DFT results

formula, symmetry, case, theory, remark, result, measured
Li5Cu, P4/mmm, on the lattice of Ag5Cu, DFT-HSE06, -, lowest optical phonon at the zone centre (negative if imaginary) 72.32 cm⁻¹, -
YSc2InN4, Pmmm, -, DFT-PBEsol, -, formation energy -1.4 eV per atom, -
BeCuSn2As4, I-42m, -, DFT-r2SCAN, without LO-TO splitting, highest zone-center phonon 482 cm⁻¹, -
PtAg, P-6m2, -, DFT (LDA), -, calculated band gap 0.0 eV, -
ordered BaTeSe0.5S0.5, P1, (001) plane strained biaxially by +1.2%, PET-OMat-S (machine-learned potential), -, volume 38 Å³ per atom, -
La2Rh2Ag, P2/m, -, HSE12s, without LO-TO splitting, highest zone-center phonon 157 cm⁻¹, -
Zn2Al, Cmmm, -, DFT-HSE06, -, formation energy 0.0 eV per atom, -
TiNbRu4Rh2Al4, C2/m, -, MACE-MPA-0 (machine-learned potential), -, transverse speed of sound in a polycrystal 3.670 km/s; elastic Debye temperature 503.2 K, -
NiCo2SiGe, P-6m2, -, DFT (LDA), -, calculated band gap 0.0 eV, -
Au2InAlS2Se2, C2, -1% biaxial strain in the (010) plane, DFT-r2SCAN, without LO-TO splitting, highest zone-center phonon 464 cm⁻¹, -
CuAgGaBO4, I-4, -, DFT-HSE06, doubtful, calculated band gap 1.4 eV, -
Ga2AlAsSb2, P3m1, -, DFT-r2SCAN, without LO-TO splitting, highest zone-center phonon 358 cm⁻¹, -
CdPdNiIn, F-43m, -, HSEsol, -, calculated band gap 0.0 eV, -
CrMn2Ga, Fm-3m, +1.2% biaxial strain in the (001) plane, SOGGA, doubtful, "density of states within about 0.2 eV of the Fermi level 0.814 states/eV per atom; mean Fermi velocity 2.093 10⁵ m/s; spin polarisation near the Fermi level -78.43 %; largest spin moment on one atom 0.987 μB; energy relative to the unstrained cell 2.926 meV/atom; mean in-plane stress, positive in tension 3.465 GPa", -
Ti3Nb, Amm2, -, DFT-HSE06, doubtful: it includes the strain energy of another functional's geometry, formation energy 0.1 eV per atom, -
MgCdHg2Te4, P-42m, -, SCAN+rVV10, -, formation energy -0.4 eV per atom, -
Ni2PtAg3Bi6, R-3, (0001) plane strained biaxially by +1%, DFT-r2SCAN, without LO-TO splitting, highest zone-center phonon 165 cm⁻¹, -
ordered In0.5Ga0.5Se0.5Te0.5, P3m1, (0001) plane strained biaxially by -1.5%, DFT (LDA), -, "energy relative to the unstrained cell 3.535 meV/atom; mean in-plane stress, positive in tension -1.280 GPa", -
Mg2GeZnO4, Pmm2, -, MACE-MPA-0+D3(BJ) (machine-learned potential), -, volume 11 Å³ per atom, -
Lu2TiCo3, P2/m, -, DFT-r2SCAN, doubtful, density of states within about 0.4 eV of the Fermi level 0.444 states/eV per atom; spin polarisation near the Fermi level 25.94 %; largest spin moment on one atom 1.257 μB, -
SrNi2Si2N, I4/mmm, under uniaxial strain of +1% in the [100] direction, DFT-PBEsol, -, "density of states within about 0.2 eV of the Fermi level 0.331 states/eV per atom; energy relative to the unstrained cell 0.467 meV/atom; uniaxial stress, positive in tension 1.128 GPa", -
La2ScAlO6, P-6m2, -, DFT-PBEsol, without LO-TO splitting, highest zone-center phonon 688 cm⁻¹, -
CaAlGaSe4, Ama2, -, DFT-r2SCAN, -, lowest optical phonon at the zone centre (negative if imaginary) 41.01 cm⁻¹; mean electronic relative permittivity 5.712; long-wavelength refractive index (mean over directions) 2.390, -
NiSnF6, R-3, at 2.5 GPa, HSEsol, -, volume 12 Å³ per atom, NiSnF6 (R-3) at ambient pressure: volume = 13.18 Å³/atom (diffraction)